Calculated properties

In the lab, unstrained LiBiO3 (Pccn) shows an optical gap of 1.8 eV (diffuse reflectance).
Q: What does revTPSS give for LiBiO3 (space group R-3) (on the lattice of LiNbO3)?
A: The calculated band-gap energy is 1.55 eV.

Q: What does PBE+U give for TiVO4 (space group #65) (under biaxial strain of +1.6% in the (100) plane)?
A: The highest spin magnetic moment among all atomic sites is 0.988 Bohr magnetons.

Q: What does DFT (r2SCAN) give for Zr4CN3 (space group #65)?
A: The E_form is -1.80 eV/atom.

Q: What does DFT-PBE give for CaPbZr2S6 (space group #25)?
A: The calculated band-gap energy is 0.73 eV.

Q: What does MACE-MPA-0 (machine-learned potential) give for SrAl2NbO6 (space group P4/mmm)?
A: The lowest zone-center optical phonon frequency (negative if imaginary) is -306.9 cm^-1.

When FePt (P4/mmm) is measured, the saturation moment per atom is 1.7 μB (magnetization).
Q: What does DFT (r2SCAN) give for FePt (space group #166)?
A: The net magnetization is 1.70 μ_B/atom.

Task: estimate the GFN1-xTB (tight binding) result for spinel MgGa2O4 (space group Fd-3m) (+2% biaxial strain in the (001) plane).
Answer: energy difference ΔE with respect to the unstrained lattice 2.192 meV atom⁻¹ and average in-plane normal stress (+ tensile, − compressive) 1.543 GPa

Q: What does HSE06@PBE give for Zn2SSe (space group #160)?
A: The calculated smallest valence-to-conduction band gap at the same k-point is 2.579 eV.

Q: What does DFT-PBE give for HfZr (space group #65) (pressurized to 4.5 GPa)?
A: The lattice parameter a is 3.159 Å, the length of lattice vector b is 5.229 Å, the lattice parameter c is 5.243 Å, the volumetric mass density is 10.34 g/cm³, the avg. NN distance rNN is 3.055 Å and the shortest Hf nearest-neighbour distance is 3.055 Å.

Task: estimate the r²SCAN+rVV10 result for MgCdPb2O4 (space group #107) (under biaxial strain of +1.6% in the (001) plane).
Answer: average volume per atom 17.8 A^3/atom

In the lab, TiC (Fm-3m) shows a formation enthalpy of -183.8 kJ/mol (face-centred cubic, 298 K).
Task: estimate the PET-OMAD-S (machine-learned potential) result for B1 TiC.
Answer: E_form -0.93 eV/atom

Task: estimate the EAM (force field) result for Co9Pt2Pd (space group #123).
Answer: second-order elastic constant C44 89.19 GPa

Task: estimate the DFT (r2SCAN) result for AgCu2Sb (space group #156).
Answer: calculated band-gap energy 0.00 eV

Task: estimate the DFT-PBEsol result for MgCd2ZnO4 (space group #156).
Answer: average volume per atom 13.9 A^3/atom

Q: What does DFT (r2SCAN) give for TiNiSi4 (space group P2/c)?
A: The calculated band-gap energy is 0.00 eV.

Q: What does DFT (r2SCAN) give for MoZr5N6 (space group P-6m2) (on the lattice of HfZr5N6)?
A: The mean density of states in a window of roughly ±0.4 eV centred on EF is 0.419 states/eV per atom.